Simulation summary

According to LDA, Cu₂NiO₂ (C2/c) (90° spin-spiral state) has a largest local spin magnetic moment μ_spin of 1.204 Bohr magnetons and an energy relative to the FM-initialized state of 28.36 meV per Ni atom. At the r2SCAN+rVV10 level, C₁₆Co₂F₂₄Se₈ (P-1) (lattice fixed to that of C₁₆Co₂F₂₄S₈) shows a largest local spin magnetic moment μ_spin of 0.975 Bohr magnetons. At the HSE03 level, LaScRu₂O₆ (R3) shows a largest local spin magnetic moment μ_spin of 0.846 Bohr magnetons. At the HISS level, Mn2Ti3AlS8 (R-3m) shows a largest local spin magnetic moment μ_spin of 4.489 Bohr magnetons. According to HSE06, Mn2CoInN (P4/mmm) (+1% biaxial strain in the (001) plane) has a largest local spin magnetic moment μ_spin of 3.416 Bohr magnetons. At the r2SCAN level, Rh₄CoSi₂ (R-3m) (parallel spin configuration) shows a largest local spin magnetic moment μ_spin of 2.142 Bohr magnetons. According to LDA, VTe (Cmcm) has a largest local spin magnetic moment μ_spin of 1.707 Bohr magnetons. At the HLE17 level, NpB₆ (P4/mmm) shows a largest local spin magnetic moment μ_spin of 4.360 Bohr magnetons. At the HISS level, CuV₂O₆ (P-1) (-1% uniaxial strain parallel to [001]) shows a largest local spin magnetic moment μ_spin of 0.799 Bohr magnetons. In the lab, CuV2O6 (P-1) shows an ordered moment of 0.72 μB (for Cu, assuming one of two possible magnetic structures, extrapolated to 0 K, by neutron diffraction, on a powder). According to HSE06, Ag2MnSeO6 (R3) (on the lattice of Ag2MnTeO6) has a largest local spin magnetic moment μ_spin of 3.085 Bohr magnetons and a median ħω of optical transitions of 5.762 eV. At the LDA level, FeTaNbO6 (Cm) (spins up-up-down) shows a largest local spin magnetic moment μ_spin of 3.490 Bohr magnetons and a ΔE vs. the FM-start solution of 29.46 meV per Fe atom. At the HSE06 level, Ce2CN2O2 (P-3m1) (on the lattice of Sm2CN2O2) shows a largest local spin magnetic moment μ_spin of 0.920 Bohr magnetons. At the HLE17 level, CsMnCl3 (Pm-3m) shows a largest local spin magnetic moment μ_spin of 4.578 Bohr magnetons. At the BEEF-vdW level, CaV2O5 (Pmmn) (remark: not the ground state) shows a largest local spin magnetic moment μ_spin of 0.977 Bohr magnetons. According to r2SCAN, Sr₄CoVO₈ (Pmmn) has a largest local spin magnetic moment μ_spin of 2.550 Bohr magnetons. According to PBEsol, Pt₂Co₃Rh (Pmm2) has a largest local spin magnetic moment μ_spin of 1.800 Bohr magnetons.